| Compound | Space group | System | Method | Remark | Result | experiment |
|---|---|---|---|---|---|---|
| breyite (CaSiO3) | P-1 | Sc substituting for Ca (site 1 of 3), 1 in 6 | HSE | - | theoretical largest energy gap near the Fermi level 5.753 eV; theoretical HOMO-LUMO energy gap ΔE$_{HL}$ 0.748 eV; total magnetic moment per cell 1 μB; largest atomic spin magnetic moment 0.668 μB | - |
| monoclinic Rb$_{3}$KAg$_{2}$Sb$_{2}$ | Pm, #6 | Sr replacing K (Sr$_{K}$), 1 out of 4 | HSE | - | theoretical largest energy gap near the Fermi level 1.508 eV; theoretical HOMO-LUMO energy gap ΔE$_{HL}$ 0.000 eV | - |
| FeAlF6 | P-31c | - | DD-RSH-CAM | - | theoretical largest energy gap near the Fermi level 11.23 eV; theoretical HOMO-LUMO energy gap ΔE$_{HL}$ 11.23 eV; largest atomic spin magnetic moment 4.516 μB | - |
| monoclinic Ga$_{3}$Al$_{2}$N$_{4}$P | Cm, #8 | Hg replacing Al (Hg$_{Al}$) (site 1 of 2), 1 out of 6 | RS-DDH | - | theoretical largest energy gap near the Fermi level 0.447 eV; theoretical HOMO-LUMO energy gap ΔE$_{HL}$ 0.000 eV | - |
| trigonal Ga$_{2}$Al$_{4}$P$_{3}$As$_{3}$ | P3m1, #156 | Hg replacing Al (Hg$_{Al}$) (site 4 of 4), 1 out of 16 | r²SCAN | doubtful: the moment doesn't fit the electron count, so bands are partly filled on this k-mesh | theoretical largest energy gap near the Fermi level 1.418 eV; theoretical HOMO-LUMO energy gap ΔE$_{HL}$ 0.000 eV | - |
| tetragonal In$_{2}$GaPSb$_{2}$ | I-4m2, #119 | neutral Ga vacancy (V$_{Ga}$), 30-atom supercell | HSE | - | theoretical largest energy gap near the Fermi level 0.270 eV; theoretical HOMO-LUMO energy gap ΔE$_{HL}$ 0.000 eV | - |
| orthorhombic Ag$_{2}$SnTiS$_{4}$ | Pmn2$_{1}$, #31 | - | HSE | - | theoretical largest energy gap near the Fermi level 1.855 eV; theoretical HOMO-LUMO energy gap ΔE$_{HL}$ 1.855 eV | - |
| monoclinic MgZn$_{7}$SeTe$_{7}$ | Cm, #8 | - | HSE | - | theoretical largest energy gap near the Fermi level 2.303 eV; theoretical HOMO-LUMO energy gap ΔE$_{HL}$ 2.303 eV | - |
| monoclinic Ga$_{3}$Al$_{3}$P$_{5}$As | P2, #3 | - | DD-RSH-CAM+SOC | - | theoretical largest energy gap near the Fermi level 2.177 eV; theoretical HOMO-LUMO energy gap ΔE$_{HL}$ 2.177 eV | - |
| monoclinic Mn$_{2}$SCl$_{2}$ | C2/m, #12 | Fe replacing Mn (Fe$_{Mn}$), 1 out of 12 | DD-r²SCANH | - | theoretical largest energy gap near the Fermi level 3.639 eV; theoretical HOMO-LUMO energy gap ΔE$_{HL}$ 3.639 eV; total magnetic moment per cell 1 μB; largest atomic spin magnetic moment 4.553 μB | - |
| rhombohedral Mg$_{2}$FeTaO$_{6}$ | R3, #146 | neutral Ta-on-Fe antisite (Ta$_{Fe}$), 40-atom supercell | HSE | not the ground state | theoretical largest energy gap near the Fermi level 2.233 eV; theoretical HOMO-LUMO energy gap ΔE$_{HL}$ 0.042 eV; total magnetic moment per cell 13 μB; largest atomic spin magnetic moment 3.740 μB | - |
| monoclinic Na$_{2}$AcBiSe$_{4}$ | P2/m, #10 | Hf replacing Ac (Hf$_{Ac}$), 1 out of 4 | HSE | - | theoretical largest energy gap near the Fermi level 1.966 eV; theoretical HOMO-LUMO energy gap ΔE$_{HL}$ 0.000 eV | - |
| orthorhombic Ga$_{4}$Al$_{4}$P$_{5}$As$_{3}$ | Pmm2, #25 | - | HSE | - | theoretical largest energy gap near the Fermi level 2.105 eV; theoretical HOMO-LUMO energy gap ΔE$_{HL}$ 2.105 eV | - |
| monoclinic Cu$_{2}$CdGeSTe$_{3}$ | Cm, #8 | - | r²SCAN | - | theoretical largest energy gap near the Fermi level 0.255 eV; theoretical HOMO-LUMO energy gap ΔE$_{HL}$ 0.210 eV | - |
| tetragonal InTe | I4/mcm | Ca substituting for In (10-fold site), 1 in 16 | HSE | doubtful | theoretical largest energy gap near the Fermi level 0.394 eV; theoretical HOMO-LUMO energy gap ΔE$_{HL}$ 0.000 eV | undoped InTe (I4/mcm): band gap 0.22 eV (polycrystal, optical absorption) |
| In2GaAs3 | P21 | Si substituting for Ga, 1 in 4 | HSE | - | theoretical largest energy gap near the Fermi level 0.432 eV; theoretical HOMO-LUMO energy gap ΔE$_{HL}$ 0.000 eV | - |
| Ga5AlAs2Sb4 | Pmm2 | - | HSE | - | theoretical largest energy gap near the Fermi level 0.939 eV; theoretical HOMO-LUMO energy gap ΔE$_{HL}$ 0.939 eV | - |
| monoclinic Mg$_{2}$BrI$_{3}$ | Pm, #6 | neutral interstitial O atom (O$_{i}$), 24-atom supercell | HSE06+D3(BJ) | - | theoretical largest energy gap near the Fermi level 3.021 eV; theoretical HOMO-LUMO energy gap ΔE$_{HL}$ 3.021 eV | - |
| triclinic Fe$_{3}$Al$_{2}$Si$_{3}$ | P-1, #2 | - | LDA | - | theoretical largest energy gap near the Fermi level 0.219 eV; theoretical HOMO-LUMO energy gap ΔE$_{HL}$ 0.219 eV | band gap 0.18 eV (polycrystal, Arrhenius plot of resistivity) |
| tetragonal Y$_{2}$WO$_{6}$ (yttrium oxytungstate) | P4$_{2}$/mnm, #136 | Ca replacing Y (Ca$_{Y}$), 1 out of 8 | MS2 | doubtful: the cells may be in different spin or electronic states, so their differences needn't come from the stated change | theoretical largest energy gap near the Fermi level 2.701 eV | - |
| monoclinic Cs$_{2}$PbZn$_{2}$S$_{4}$ | C2/m, #12 | Te replacing S (Te$_{S}$) (3-fold site), 1 out of 12 | DSH | - | theoretical largest energy gap near the Fermi level 2.817 eV; theoretical HOMO-LUMO energy gap ΔE$_{HL}$ 2.817 eV | - |
| orthorhombic GeS$_{2}$ (germanium disulphide) | Fdd2, #43 | - | DD-r²SCANH | - | theoretical largest energy gap near the Fermi level 4.434 eV; theoretical HOMO-LUMO energy gap ΔE$_{HL}$ 4.434 eV | GeS2 (amorphous): optical gap 3.07 eV |
| wurtzite ZnO | P63mc | - | optPBE-vdW | - | theoretical largest energy gap near the Fermi level 0.804 eV; theoretical HOMO-LUMO energy gap ΔE$_{HL}$ 0.804 eV | band gap 3.2 eV (bulk) |
| monoclinic Cs$_{3}$RbCd$_{2}$Pb$_{2}$ | Pm, #6 | Sn replacing Pb (Sn$_{Pb}$) (site 2 of 2), 1 out of 8 | GGA-PBEsol | - | theoretical largest energy gap near the Fermi level 0.276 eV; theoretical HOMO-LUMO energy gap ΔE$_{HL}$ 0.276 eV | - |